{"formula": "O₆Pb₂TiZr", "sg": "No. 99", "case": "+2% uniaxial strain along [100], other dimensions held", "xc": "DFT (PBE)", "remark": "doubtful", "CBM effective mass [m₀]": 0.96}
{"formula": "KMnBi", "sg": "P4/nmm", "xc": "hybrid DFT (HSE06)", "calculated VBM–CBM gap [eV]": 1.18}
{"formula": "O₃SnZn", "sg": "No. 155", "case": "at 2.5 GPa", "xc": "LDA+U", "V/N [Å3/atom]": 10.9}
{"formula": "Ge₂PbSn₃", "sg": "No. 156", "xc": "PET-OMat-S (machine-learned potential)", "V/N [Å3/atom]": 33.6}
{"formula": "AgAu3Cu2Sn2", "sg": "Pm", "xc": "PET-MAD-S 1.6 (machine-learned potential)", "remark": "without LO-TO splitting", "maximum zone-center phonon frequency (no LO-TO splitting) [cm-1]": 199}
{"formula": "cubic O₃SrZr", "observed": "O3SrZr (Pnma): volume = 13.79 Å³/atom (diffraction)", "xc": "DFT (r2SCAN)", "V/N [Å3/atom]": 14.3}
{"formula": "Si2CGe", "sg": "R3m", "xc": "revPBE", "electronic density of states near the Fermi level (within about 0.2 eV) [states/eV per atom]": 0.205}
{"formula": "AlGa₂InO₆", "sg": "No. 8", "xc": "SevenNet-l3i5 (machine-learned potential)", "E_form [eV atom⁻¹]": -1.98}